## beta-alane
HSE06 results
theoretical minimum vertical gap between the valence and conduction bands: 4.55 eV
density: 1.09 g cm⁻³
formation energy ΔEcp relative to the most competing phases: -41 meV per atom
measured: AlH3 (R-3c): optical gap = 3.72 eV (powder, UV-vis diffuse reflectance absorption edge), density = 1.48 g/cm³

## InAl4Sb4As in R3m
HSE06 results
theoretical minimum vertical gap between the valence and conduction bands: 1.14 eV

## AsOsP in No. 31
HSE06 results
theoretical minimum vertical gap between the valence and conduction bands: 1.74 eV
theoretical electronic band gap Eg with SOC included: 1.28 eV

## ordered Ga0.2Al0.8P in No. 4
HSE06 results
theoretical minimum vertical gap between the valence and conduction bands: 2.91 eV

## tellurium disulfide (TeS2) in No. 164
rev-vdW-DF2 results
theoretical minimum vertical gap between the valence and conduction bands: 0.27 eV

## Cs2Ge2O7Si in No. 5
HSE06 results
theoretical minimum vertical gap between the valence and conduction bands: 5.24 eV

## Ge5Lu6Mg5O24 in No. 122
HSE06 results
theoretical minimum vertical gap between the valence and conduction bands: 5.06 eV

## Al12Ba7KMgO24Sb in No. 160
r2SCANh results
theoretical minimum vertical gap between the valence and conduction bands: 1.96 eV
density: 3.44 g cm⁻³
formation energy ΔEcp relative to the most competing phases: 42 meV per atom

## indium sulfide In4S3 in No. 58
HSE06 results
theoretical minimum vertical gap between the valence and conduction bands: 1.04 eV

## barium lanthanum copper sulfide BaLaCuS3 in No. 62, spin-unpolarized
r²SCAN results
theoretical minimum vertical gap between the valence and conduction bands: 1.28 eV

## lead cadmium iodide PbCdI4 in No. 88
HSE06 results
theoretical minimum vertical gap between the valence and conduction bands: 3.25 eV

## Ce2GdRb8S12Ta in No. 5
HSE06 results
theoretical minimum vertical gap between the valence and conduction bands: 2.06 eV

## CsAlSb4 in Pnma
HSE06 results
theoretical minimum vertical gap between the valence and conduction bands: 0.89 eV
density: 4.91 g cm⁻³

## Ba4HfO6 in R-3c
r2SCAN0 results
theoretical minimum vertical gap between the valence and conduction bands: 5.45 eV
density: 6.87 g cm⁻³
formation energy ΔEcp relative to the most competing phases: 61 meV per atom

## ordered In0.5Al0.5SiSe2S in No. 1
HSE06 results
theoretical minimum vertical gap between the valence and conduction bands: 3.40 eV

## BaO6Rb3SrTa in No. 5
HSE06 results
theoretical minimum vertical gap between the valence and conduction bands: 4.42 eV
theoretical electronic band gap Eg with SOC included: 4.41 eV